{"compound": "orthorhombic CuNiAgIn", "space_group": "Pmm2", "method": "PBEsol", "formation energy per atom [eV atom⁻¹]": -0.01}
{"compound": "trigonal Bi2SbTe3", "space_group": "P-3m1", "method": "rev-vdW-DF2", "formation energy per atom [eV atom⁻¹]": -0.19}
{"compound": "BaInCuS3", "space_group": "Cmcm", "method": "WC", "formation energy per atom [eV atom⁻¹]": -1.04}
{"compound": "monoclinic Cd3Al2P4", "space_group": "C2/c", "method": "PBEsol+D3(BJ)", "remark": "doubtful: it includes the strain energy of another functional's geometry", "formation energy per atom [eV atom⁻¹]": -0.11}
{"compound": "hexagonal CaIn2Bi2", "space_group": "P63/mmc", "method": "HSE06", "formation energy per atom [eV atom⁻¹]": -0.39}
{"compound": "monoclinic Mo4Rh8Co3Ir", "space_group": "Cm", "method": "r²SCAN", "formation energy per atom [eV atom⁻¹]": -0.18}
{"compound": "VRu5ZrN7", "space_group": "R3m", "method": "r²SCAN", "formation energy per atom [eV atom⁻¹]": 0.00}
{"compound": "monoclinic InGa3P2As2", "space_group": "Cm", "method": "MACE-MPA-0 (machine-learned potential)", "formation energy per atom [eV atom⁻¹]": -0.34}
{"compound": "alpha-ditantalum carbide", "space_group": "P-3m1", "method": "OFR2", "formation energy per atom [eV atom⁻¹]": -0.68, "expt.": "formation enthalpy = -210 kJ/mol (298.15 K)"}
{"compound": "trigonal HfW4Si3C8", "space_group": "P3m1", "method": "SevenNet-0 (machine-learned potential)", "formation energy per atom [eV atom⁻¹]": 0.16}
{"compound": "tetragonal SrPbCo4C4", "space_group": "I422", "method": "r2SCAN+rVV10", "formation energy per atom [eV atom⁻¹]": 0.48}
{"compound": "TiVO4", "space_group": "I-4m2", "method": "SCAN", "remark": "doubtful: it includes the strain energy of another functional's geometry", "formation energy per atom [eV atom⁻¹]": -3.01}
{"compound": "hexagonal AsS2", "space_group": "P63/mmc", "method": "r2SCAN+D3(BJ)", "remark": "doubtful: it relaxed to a cell whose proportions differ from the given one's by over 8%", "formation energy per atom [eV atom⁻¹]": 0.27}
{"compound": "rhombohedral Hg2Zn3S2Te3", "space_group": "R3m", "method": "N12", "formation energy per atom [eV atom⁻¹]": -0.29}
{"compound": "tetragonal Cs2IrCl2Br4", "space_group": "I4/mmm", "method": "HSE06", "remark": "doubtful: it includes the strain energy of another functional's geometry", "formation energy per atom [eV atom⁻¹]": -1.22}
{"compound": "Cs4BeAs2", "space_group": "R-3m", "method": "PBEsol", "formation energy per atom [eV atom⁻¹]": -0.40}
{"compound": "orthorhombic Au3PSe4", "space_group": "Pmn21", "method": "PBEsol", "formation energy per atom [eV atom⁻¹]": 0.06}
{"compound": "C15 uranium dialuminide", "method": "PET-OMat-S (machine-learned potential)", "formation energy per atom [eV atom⁻¹]": -0.19, "expt.": "formation enthalpy = -0.3194 eV/atom (298 K, adiabatic calorimetry)"}
{"compound": "trigonal Cd6Rh2Pt", "space_group": "P-3m1", "method": "LDA", "remark": "doubtful: it includes the strain energy of another functional's geometry", "formation energy per atom [eV atom⁻¹]": -0.10}
{"compound": "monoclinic TiV3Co4Ge4", "space_group": "Pm", "method": "MACE-MPA-0 (machine-learned potential)", "formation energy per atom [eV atom⁻¹]": -0.39}
{"compound": "trigonal HgMg7S6Se2", "space_group": "P3m1", "method": "PBEsol", "formation energy per atom [eV atom⁻¹]": -1.21}
{"compound": "ScNiCr2O6", "space_group": "R3", "method": "LAK", "remark": "not the ground state; doubtful: it includes the strain energy of another functional's geometry", "formation energy per atom [eV atom⁻¹]": -2.50}
{"compound": "orthorhombic In5GaP4Sb2", "space_group": "Pmm2", "method": "MACE-MPA-0 (machine-learned potential)", "formation energy per atom [eV atom⁻¹]": -0.18}
{"compound": "monoclinic KYSiSe2S2", "space_group": "P21", "method": "LDA", "remark": "doubtful: it includes the strain energy of another functional's geometry", "formation energy per atom [eV atom⁻¹]": -1.38}